Simulation summary

According to LDA, AlZnScO₄ (R3m, no. 160) (biaxially strained by +1.5% in the (0001) plane) has an a of 3.237 Å, a lattice constant c of 24.71 Å, a density of 4.474 g/cm³, a mean nearest-neighbor separation of 1.910 Å, a minimum first-shell distance around Zn of 1.926 Å and a longest Zn bond length in the first coordination shell of 1.972 Å. At the PBEsol level, Os₄TlCsO₁₂ (I4̄m2, no. 119) (remark: doubtful: the cells may differ in a second way, such as a distortion that only some of them made, so their differences needn't come from the stated change) shows an a of 7.127 Å, a lattice constant c of 10.12 Å and an average nearest-neighbor distance at the 6-coordinate Tl site of 3.119 Å. According to r2SCAN, Ta₅ZrC₆ (P3̄m1, no. 164) (uniaxial strain ∥ [112̄0]: +1%) has an a of 3.184 Å, a lattice constant c of 15.56 Å, a density of 12.91 g/cm³, a mean nearest-neighbor separation of 2.235 Å, a minimum first-shell distance around C of 2.219 Å and a longest C bond length in the first coordination shell of 2.327 Å. According to PBEsol, NiPtCo₆ (P6̄m2, no. 187) (uniaxial strain ∥ [0001]: +1.6%) has an a of 5.013 Å, a lattice constant c of 4.096 Å, a density of 11.31 g/cm³, a mean nearest-neighbor separation of 2.458 Å, a minimum first-shell distance around Pt of 2.506 Å and a longest Pt bond length in the first coordination shell of 2.545 Å. At the PBE level, MnP-type PdGe (Pnma) (-2.25% uniaxial strain along [001]) shows an a of 5.855 Å, a b lattice parameter of 3.637 Å, a lattice constant c of 6.204 Å, a density of 9.001 g/cm³, a mean nearest-neighbor separation of 2.518 Å and a minimum first-shell distance around Ge of 2.518 Å. Experiment gives PdGe (Pnma) a = 5.8, b = 3.5 Å (powder, X-ray diffraction, on the paper's own axes). At the PBE+D3(BJ) level, 3R-indium monoselenide shows an a of 4.045 Å, a lattice constant c of 24.88 Å, a density of 5.478 g/cm³ and a mean nearest-neighbor separation of 2.664 Å. Experimentally, it has a = 4.002, c = 24.961 Å (γ, single crystal) and a density of 5.53 g/cm³ (rhombohedral). According to r2SCAN, In₆PAs₅ (P3m1, no. 156) (biaxially strained by -2.4% in the (0001) plane) has an a of 4.193 Å, a lattice constant c of 21.34 Å, a density of 5.594 g/cm³, a mean nearest-neighbor separation of 2.591 Å, a minimum first-shell distance around P of 2.556 Å and a longest P bond length in the first coordination shell of 2.563 Å. According to PBE, ordered In₀.₅Ga₀.₅N (P3m1, no. 156) (at 8 GPa) has an a of 3.332 Å, a lattice constant c of 5.474 Å, a density of 6.707 g/cm³, a mean nearest-neighbor separation of 1.984 Å, a minimum first-shell distance around In of 2.091 Å and a longest In bond length in the first coordination shell of 2.154 Å. According to PBEsol, In₂GaAs₃ (Cmcm, no. 63) (at 1 GPa) has an a of 4.312 Å, a b lattice parameter of 24.57 Å, a lattice constant c of 5.647 Å, a density of 5.821 g/cm³, a mean nearest-neighbor separation of 2.568 Å and a minimum first-shell distance around In of 2.664 Å. At the PBE+U level, Sn₆GdNa₄ (P6₃/mmc, no. 194) shows an a of 10.24 Å and a lattice constant c of 7.006 Å. According to PBEsol, ordered Hf₀.₄Ti₀.₆N (Immm, no. 71) has an a of 3.067 Å, a b lattice parameter of 4.348 Å, a lattice constant c of 15.30 Å, a density of 9.290 g/cm³ and a mean nearest-neighbor separation of 2.136 Å. According to PBEsol, ordered PbS₀.₅Te₀.₅ (C2/m, no. 12) (R3̄m site ordering) has an a of 7.557 Å, a b lattice parameter of 13.09 Å, a lattice constant c of 7.548 Å, a density of 8.125 g/cm³ and a mean nearest-neighbor separation of 3.034 Å. At the PBE+U level, GdSr₂SbO₆ (Fm3̄m, no. 225) shows an a of 8.463 Å. At the PBEsol level, MoZr₃C₄ (C2/m, no. 12) (uniaxial strain ∥ [001]: +4.5%) shows an a of 10.65 Å, a b lattice parameter of 3.208 Å, a lattice constant c of 5.847 Å, a density of 7.074 g/cm³, a mean nearest-neighbor separation of 2.267 Å and a minimum first-shell distance around C of 2.229 Å. According to PBEsol, GaCuCd₄O₆ (P2/m, no. 10) (at 4.5 GPa) has an a of 5.519 Å, a b lattice parameter of 3.204 Å, a lattice constant c of 7.890 Å, a density of 8.085 g/cm³, a mean nearest-neighbor separation of 2.156 Å and a minimum first-shell distance around Ga of 1.940 Å. According to PBE+U, CrPtCa₃O₆ (C2/c, no. 15) has an a of 9.237 Å, a b lattice parameter of 9.335 Å, a lattice constant c of 6.558 Å and a conventional-cell β of 90.80 deg. At the PBEsol level, ordered In₀.₅Ga₁.₅O₃ (R3, no. 146) shows an a of 5.136 Å, a lattice constant c of 13.70 Å, a density of 6.686 g/cm³, a mean nearest-neighbor separation of 1.956 Å, a minimum first-shell distance around Ga of 1.929 Å and a longest Ga bond length in the first coordination shell of 2.106 Å. At the PBEsol level, BiScO₃ (Cc, no. 9) (biaxially strained by -2.4% in the (100) plane) shows an a of 9.944 Å, a b lattice parameter of 5.644 Å, a lattice constant c of 9.781 Å, a density of 7.668 g/cm³, a mean nearest-neighbor separation of 2.094 Å and a minimum first-shell distance around O of 2.059 Å. At the PBE level, ordered Hf₀.₇₅Zr₀.₂₅C (R3̄m, no. 166) (uniaxial strain ∥ [0001]: -2.25%) shows an a of 3.317 Å, a lattice constant c of 31.61 Å, a density of 11.16 g/cm³, a mean nearest-neighbor separation of 2.321 Å, a minimum first-shell distance around C of 2.317 Å and a longest C bond length in the first coordination shell of 2.338 Å. According to PBEsol, silicon-XII has an a of 9.379 Å, a lattice constant c of 5.610 Å, a density of 2.619 g/cm³ and a mean nearest-neighbor separation of 2.362 Å. Experimentally, Si (diamond type, Fd-3m) has a density of 2.33 g/cm³. According to PBE, AgAlMo2O8 (P2) (-1.5% biaxial strain in the (001) plane) has an a of 4.656 Å, a b lattice parameter of 5.733 Å, a lattice constant c of 5.065 Å, a density of 5.585 g/cm³, a mean nearest-neighbor separation of 1.870 Å and a minimum first-shell distance around Ag of 2.199 Å. At the PBE level, InAuGd (P6̄2m, no. 189) shows an a of 7.780 Å, a lattice constant c of 4.092 Å, a density of 10.89 g/cm³, a mean nearest-neighbor separation of 2.966 Å, a minimum first-shell distance around Au of 2.864 Å and a longest Au bond length in the first coordination shell of 3.166 Å. In the lab, it shows a = 7.693, c = 3.991 Å (diffraction). According to PBE, ordered LiAgSnSb₁.₅As₀.₅ (Fmm2, no. 42) (biaxially strained by -1.6% in the (100) plane) has an a of 9.400 Å, a b lattice parameter of 9.268 Å, a lattice constant c of 12.28 Å, a density of 5.631 g/cm³, a mean nearest-neighbor separation of 2.708 Å and a minimum first-shell distance around Li of 2.752 Å. At the PBE+U level, V₂PbTlF₉ (C2/c, no. 15) shows an a of 7.720 Å, a b lattice parameter of 13.01 Å, a lattice constant c of 8.035 Å and a conventional-cell β of 94.90 deg. At the PBE level, Cd₃SSeTe (Imm2, no. 44) shows an a of 4.435 Å, a b lattice parameter of 4.436 Å, a lattice constant c of 18.66 Å, a density of 5.207 g/cm³ and a mean nearest-neighbor separation of 2.675 Å. According to PBEsol, Ni₃CoGe₂Si₂ (Pm, no. 6) (biaxially strained by +1.5% in the (001) plane) has an a of 5.363 Å, a b lattice parameter of 3.312 Å, a lattice constant c of 5.643 Å, a density of 7.229 g/cm³, a mean nearest-neighbor separation of 2.299 Å and a minimum first-shell distance around Ni of 2.290 Å. According to PBE+U, V₃NiKO₉ (R3, no. 146) has an a of 10.42 Å and a lattice constant c of 8.190 Å. According to PBEsol, ordered Hg₀.₂₅Zn₀.₇₅S₀.₇₅Se₀.₂₅ (P3m1, no. 156) has an a of 3.909 Å, a lattice constant c of 12.97 Å, a density of 5.534 g/cm³, a mean nearest-neighbor separation of 2.364 Å, a minimum first-shell distance around S of 2.311 Å and a longest S bond length in the first coordination shell of 2.511 Å. According to PBEsol, ordered CoGa₀.₅Al₀.₅ (P4/mmm, no. 123) (uniaxial strain ∥ [110]: +1%) has an a of 2.850 Å, a lattice constant c of 5.615 Å, a density of 7.815 g/cm³, a mean nearest-neighbor separation of 2.446 Å, a minimum first-shell distance around Ga of 2.445 Å and a longest Ga bond length in the first coordination shell of 2.461 Å. According to PBE, SnTi₂WS₈ (C2/m, no. 12) (uniaxial strain ∥ [001]: +2%) has an a of 11.74 Å, a b lattice parameter of 6.929 Å, a lattice constant c of 7.596 Å, a density of 4.187 g/cm³, a mean nearest-neighbor separation of 2.441 Å and a minimum first-shell distance around Ti of 2.430 Å. According to r2SCAN, Mo₃Nb (Cmmm, no. 65) (uniaxial strain ∥ [010]: +2%) has an a of 3.175 Å, a b lattice parameter of 4.604 Å, a lattice constant c of 8.923 Å, a density of 9.695 g/cm³, a mean nearest-neighbor separation of 2.714 Å and a minimum first-shell distance around Nb of 2.785 Å. At the PBEsol level, tungsten(VI) oxide (P4/nmm, no. 129) (uniaxial strain ∥ [110]: +3%) (remark: doubtful) shows an a of 5.438 Å, a lattice constant c of 3.803 Å, a density of 6.847 g/cm³, a mean nearest-neighbor separation of 1.908 Å, a minimum first-shell distance around W of 1.894 Å and a longest W bond length in the first coordination shell of 1.944 Å. Experimentally, unstrained WO3 (P21/c) has a density of 7.16 g/cm³. Experimentally, unstrained WO3 (P4/nmm) has a = 5.303, c = 3.935 Å (diffraction).